Calculated properties

When Ge3Si2C (space group P3m1) is calculated with SG4, the single-crystal elastic constant C33 is 222.3 GPa, the single-crystal elastic constant C44 is 53.61 GPa, the Voigt-Reuss-Hill Poisson ratio ν_VRH is 0.255, the hardness (Vickers, empirical estimate) is 8.422 GPa, the vL (polycrystal) is 6.188 km/s and the transverse elastic wave velocity in the polycrystal is 3.551 km/s.
When monoclinic CaO4 (space group P2/m, monoclinic) is calculated with LDA, the formation energy is -1.37 eV atom⁻¹.
When orthorhombic In3Al2P4Sb (space group Imm2, orthorhombic) (uniaxially strained by +0.8% along [100]) is calculated with HSE06 (remark: without LO-TO splitting), the highest-frequency Γ mode without LO–TO splitting is 413 cm-1.
We ran BEEF-vdW on rhombohedral zirconium(IV) telluride (ZrTe2) (space group R-3m, rhombohedral) ((0001) biaxial strain, ε = +1%) and found that its minimum optical phonon frequency ω_min at the Γ point (imaginary modes negative) is 91.94 cm-1.
We ran r2SCAN-L on trigonal Ba2SrTiSn2O9 (space group P-3m1, trigonal) and found that its reciprocal of the direction-averaged inverse hole effective mass is 1.155 mₑ.
We ran LDA on hexagonal Sc6RuP2 (space group P-62m, hexagonal) and found that its formation energy is -0.90 eV atom⁻¹.
We ran AM05 on rhombohedral Ba3Ca3BiSb2H3 (space group R32, rhombohedral) and found that its electron band mass is 0.29 mₑ.
We ran MACE-MPA-0 (machine-learned potential) on rhombohedral La2RhSe (space group R-3m, rhombohedral) and found that its formation energy is -1.34 eV atom⁻¹.
We ran PET-OMat-S (machine-learned potential) on orthorhombic PdNi5 (space group Cmmm, orthorhombic) (remark: without LO-TO splitting) and found that its highest-frequency Γ mode without LO–TO splitting is 272 cm-1.
We ran HSE06 on epsilon-bismuth trioxide ((100) biaxial strain, ε = -3%) and found that its average volume per atom is 19.1 A^3/atom. Measurements on unstrained Bi2O3 (Pccn) find a volume of 17.62 Å³/atom (293 K, diffraction).
We ran HSE06 on rhombohedral MgCd5Te6 (space group R3, rhombohedral) and found that its calculated energy gap is 1.83 eV.
When orthorhombic HfSn3Zr4O2 (space group Fmmm, orthorhombic) is calculated with PBEsol, the average volume per atom is 19.0 A^3/atom.
We ran PBEsol on tetragonal Eu10MgCd (space group I4/mmm, tetragonal) and found that its minimum optical phonon frequency ω_min at the Γ point (imaginary modes negative) is 39.14 cm-1.
When hexagonal ScHfSnN (space group P-6m2, hexagonal) is calculated with HSE06, the N(E) within ~0.2 eV of EF is 0.289 states/eV per atom.
When rhombohedral GaAlBi2 (space group R3m, rhombohedral) is calculated with HSE06, the average volume per atom is 32.1 A^3/atom.
We ran BEEF-vdW on monoclinic Ta3Nb3As3Sb2P (space group C2, monoclinic) and found that its calculated energy gap is 0.00 eV.